Calculations on ordered Sc0.25Al0.75N in Cm with evGW0 yield a theoretical band gap of 5.62 eV.
Calculations on Cu1 Mn1 S2 Tl1 in I-4m2 with HSE yield a theoretical band gap of 2.11 eV.
Calculations on F6 Hf1 V1 in Fm-3m with HSE yield a theoretical band gap of 3.97 eV.
Calculations on In1 La1 Rh1 in P-62m with GGA-PBEsol yield a theoretical band gap of 0.00 eV.
Calculations on Fe9Ga7O24 in P1 with HSE yield a theoretical band gap of 3.49 eV.
In the lab, Si3N4 (amorphous) shows a band gap of 5.0 eV (approximate value). With HSE, we obtain for beta-Si3N4 a theoretical band gap of 5.78 eV.
With GW (G₀W₀@r2SCAN), we obtain for C6H8O2N3Cl in P21/c a theoretical band gap of 6.07 eV.
With G0W0 with spin-orbit coupling, we obtain for As1 La1 P4 in P21/m a theoretical band gap of 0.66 eV.
With HSE, we obtain for wurtzite LaN a theoretical band gap of 2.17 eV.
Calculations on AgCuGa2Se4 in I-4 with HSE yield a theoretical band gap of 1.32 eV.
In the lab, LiI (Fm-3m) shows a band gap of 6.1 eV (rock salt, mostly low-temperature values). With HSE, we obtain for LiI in Fm-3m a theoretical band gap of 5.27 eV.
Calculations on Li3P11 in Cm with r2SCAN+rVV10 yield a theoretical band gap of 1.27 eV.
With HSE, we obtain for La1 Ni1 O6 Ru1 Sr1 in Pc a theoretical band gap of 2.61 eV.
With HSE, we obtain for magnesite (MgCO3) in R-3c a theoretical band gap of 7.16 eV.
Calculations on ordered AlSb0.5As0.5 in I-42d with HSE yield a theoretical band gap of 1.83 eV.
Calculations on Ga1 O3 Si1 in I41/a with HSE yield a theoretical band gap of 4.37 eV.
With r²SCAN, we obtain for B4 La2 Rh5 in Fmmm a theoretical band gap of 0.00 eV.
Calculations on Ag4 F5 Na1 in I4/m with an optimally tuned hybrid with spin-orbit coupling yield a theoretical band gap of 3.12 eV.
With r²SCAN, we obtain for B1 N1 Th1 in Cmcm a theoretical band gap of 0.00 eV.
Calculations on Cu4 Mn1 S4 in I-42m with HSE yield a theoretical band gap of 0.00 eV.
With r²SCAN, we obtain for Co1 Er1 Si1 in Pnma (remark: 4f levels left out) a theoretical band gap of 0.00 eV.
With HSE, we obtain for SrCu3Mn4O12 in Im-3 a theoretical band gap of 1.39 eV.
In the lab, BaZrO3 (Pm-3m) shows a band gap of 5.0 eV (perovskite, powder, optical spectroscopy). Calculations on cubic BaZrO3 in Pm-3m with HSE yield a theoretical band gap of 4.71 eV.
Calculations on Al2 Mn1 Te4 in I-42m with HSE yield a theoretical band gap of 1.98 eV.
With r²SCAN, we obtain for ordered Sr0.25Ca0.75O in Pm-3m a theoretical band gap of 3.90 eV.
Calculations on RbLiHgS2 in I-4m2 with HSE yield a theoretical band gap of 2.05 eV.
With HSE, we obtain for Ba2TeSe2 in I4/mmm a theoretical band gap of 1.97 eV.
As measured, Ba1 F1 S1 (C2/m) has a band gap of 2.7 eV (optical reflectance). With HSE, we obtain for Ba1 F1 S1 in Cmce a theoretical band gap of 2.93 eV.
Calculations on double perovskite Sr2CuTeO6 with r²SCAN yield a theoretical band gap of 1.16 eV.
Calculations on H4 Mg2 Os1 in Cmcm with HSE yield a theoretical band gap of 2.29 eV.
Calculations on O5 Ti2 V1 in C2/c with HSE yield a theoretical band gap of 1.32 eV.
When AgAlO2 (Pna21) is measured, the band gap is 2.95 eV (powder). Calculations on 2H delafossite AgAlO2 with r²SCAN yield a theoretical band gap of 1.91 eV.